{"compound": "Ge2Pd3PtSi2", "space_group": "No. 6", "method": "PET-OMat-S (machine-learned potential)", "cell volume per atom [Å³/atom]": 16}
{"compound": "BaO2Zn", "space_group": "No. 152", "method": "PBEsol", "cell volume per atom [Å³/atom]": 17, "experimental value": "volume = 16.84 Å³/atom (diffraction)"}
{"compound": "Ta3Ti", "space_group": "No. 225", "method": "r2SCAN", "cell volume per atom [Å³/atom]": 18}
{"compound": "GeSb2Te4", "space_group": "No. 160", "method": "LDA", "cell volume per atom [Å³/atom]": 30}
{"compound": "zinc-blende CZr", "space_group": "No. 216", "method": "PBE", "cell volume per atom [Å³/atom]": 17, "experimental value": "CZr (Fm-3m): volume = 12.98 Å³/atom (298 K, diffraction)"}
{"compound": "ScAlO3", "space_group": "R3c", "method": "PBE", "cell volume per atom [Å³/atom]": 10, "experimental value": "ScAlO3 (Pnma): volume = 9.30 Å³/atom (diffraction)"}
{"compound": "Br3CsMg", "space_group": "No. 194", "method": "PBE", "cell volume per atom [Å³/atom]": 35}
{"compound": "Sc2SeTe2", "space_group": "No. 187", "method": "PET-OMat-S (machine-learned potential)", "cell volume per atom [Å³/atom]": 31}